Crystal	Space group	Case	experiment	Method	Remark	Result
ZrSi7C4Ge4	P3m1, #156	-	-	DFT (PBE)	-	mean density of states in a window of roughly ±0.4 eV centred on EF 0.297 states/eV per atom
TiWTaC3	C2/c, #15	-	-	PW91	doubtful: it includes the strain energy of another functional's geometry	formation energy -0.55 eV/atom
TiPdGe	P-62m, #189	under uniaxial strain of -3% in the [11-20] direction	-	DFT (PBEsol)	-	mean density of states in a window of roughly ±0.2 eV centred on EF 0.518 states/eV per atom; ΔE vs. the undeformed cell 7.886 meV/atom; σ_uniaxial (tensile > 0) -5.333 GPa
KCo2In9	P6/mmm, #191	biaxially strained by +1.5% in the (10-10) plane	-	DFT (PBEsol)	-	mean density of states in a window of roughly ±0.4 eV centred on EF 0.343 states/eV per atom; ΔE vs. the undeformed cell 2.686 meV/atom; avg. in-plane stress (+ = tension) 1.438 GPa
LaLuAl2O6	P4/mmm, #123	-	-	optB88-vdW	-	theoretical smallest direct gap 3.662 eV
ScB5N6	P-62m, #189	-	-	PET-OMat-S+D3(BJ) (machine-learned potential)	without LO-TO splitting	highest-frequency Γ mode without LO–TO splitting 1576 cm^-1
spinel V3O4	-	biaxially strained by +2.4% in the (001) plane	-	hybrid DFT (HSE06)	-	theoretical band gap 0.00 eV
BaSrRu2O6	Imm2	-2% biaxial strain in the (001) plane	-	hybrid DFT (HSE06)	-	net spin moment 0.40 μ_B/atom
In4AlP5	Imm2	at 6 GPa	-	DFT (PBE)	-	hole conductivity effective mass (directional harmonic mean) 0.219 m₀
GaAl2N2As	Imm2, #44	-	-	DFT (PBE)	-	mean density of states in a window of roughly ±0.2 eV centred on EF 0.142 states/eV per atom; isotropic shear modulus μ (Hill approximation) 66.83 GPa; E_Hill 170.1 GPa
ZnSiO3	C2/m, #12	-	-	DFT (PBEsol)	doubtful	hole conductivity effective mass (directional harmonic mean) 1.174 m₀
CoNi4Si10	R-3m	+1.5% uniaxial strain along [0001]	-	SevenNet-0 (machine-learned potential)	-	average volume per atom 13.3 Å³/atom
ScLuTa2O8	Imm2, #44	-	-	DFT (LDA)	-	theoretical smallest direct gap 3.266 eV
B20 MnSi	-	under uniaxial strain of +1.2% in the [110] direction	unstrained MnSi (P213): saturation moment per atom 0.2 μB (below Curie temperature)	DFT (PBEsol)	-	net spin moment 0.46 μ_B/atom
Ga2Se2Te	R3m, #160	with the lattice vectors of Sb2Se2Te	-	rev-vdW-DF2	-	mean nearest-neighbour distance 2.752 Å; avg. NN distance at the Ga site (6 neighbors) 2.835 Å
Al3GaSb2As2	Pmm2, #25	-	-	hybrid DFT (HSE06)	-	theoretical band gap 1.28 eV
AlB2-type HoB2	-	-	volume 11.85 Å³/atom (diffraction)	MACE-MPA-0 (machine-learned potential)	-	average volume per atom 11.7 Å³/atom
BaCaHfZrO6	F-43m, #216	with the lattice vectors of SrCaHfZrO6	-	HSE06@PBE	-	theoretical smallest direct gap 5.328 eV
α-quartz SiO2	P3221	-	formation enthalpy -910 kJ/mol (α quartz, 298 K)	r²SCAN+D3(BJ)	doubtful: it includes the strain energy of another functional's geometry	formation energy -3.07 eV/atom
MnAs2FeO6	R3	on the lattice of MnSb2FeO6	-	PW91	-	net spin moment 0.10 μ_B/atom
InAl2P3	I-4m2, #119	-	-	PET-OMAD-S (machine-learned potential)	-	isotropic shear modulus μ (Hill approximation) 36.14 GPa; E_Hill 93.68 GPa; elastic stiffness c11 134.6 GPa; elastic stiffness c12 36.42 GPa; elastic stiffness c13 59.98 GPa; elastic stiffness c33 107.2 GPa
Ga2InN3	P-3m1, #164	under uniaxial strain of +2% in the [11-20] direction	-	SCAN	-	theoretical smallest direct gap 1.340 eV
LaAgTa2O7	I-4m2, #119	under uniaxial strain of -3% in the [110] direction	-	DFT (PBEsol)	-	theoretical smallest direct gap 1.264 eV
Ti2SiTe6	C2/m, #12	biaxially strained by +1% in the (001) plane	-	rev-vdW-DF2	-	mean density of states in a window of roughly ±0.2 eV centred on EF 0.419 states/eV per atom; avg. in-plane stress (+ = tension) 0.919 GPa
InAlN2	P-6m2, #187	-	-	DFT (r2SCAN)	-	unit-cell parameter a 3.557 Å; lattice parameter c 4.603 Å; ρ_calc 5.589 g cm⁻³; mean nearest-neighbour distance 2.054 Å; closest interatomic contact involving indium 2.054 Å
TaNbCN	P-6, #174	biaxially strained by +0.75% in the (11-20) plane	-	DFT (PBE)	-	(11-20) out-of-plane strain -0.591 %
K3LiVO4	C2/c, #15	-	-	DFT (r2SCAN)	-	largest on-site spin moment 0.890 μ_B
Cu2S	Pn-3m, #224	-	Cu2S (orthorhombic): density 5.6 g/cm³ (298 K)	DFT (r2SCAN)	-	unit-cell parameter a 4.908 Å; ρ_calc 4.470 g cm⁻³; mean nearest-neighbour distance 2.125 Å; shortest S–X distance (X in the first shell) 2.125 Å; longest S–X distance (X = first-shell neighbor) 2.125 Å
Sr2PdWO6	Fm-3m, #225	-	-	rSCAN	-	mean density of states in a window of roughly ±0.2 eV centred on EF 0.299 states/eV per atom
Ag3Cu3Ga2	P-6m2, #187	-	-	rev-vdW-DF2	-	mean density of states in a window of roughly ±0.2 eV centred on EF 0.303 states/eV per atom
NdRe2Fe10	Immm, #71	-	-	DFT (PBE)	-	formation energy 0.00 eV/atom
K3NaAg8	P3m1, #156	-	-	PET-OMat-S (machine-learned potential)	-	elastic stiffness c44 13.87 GPa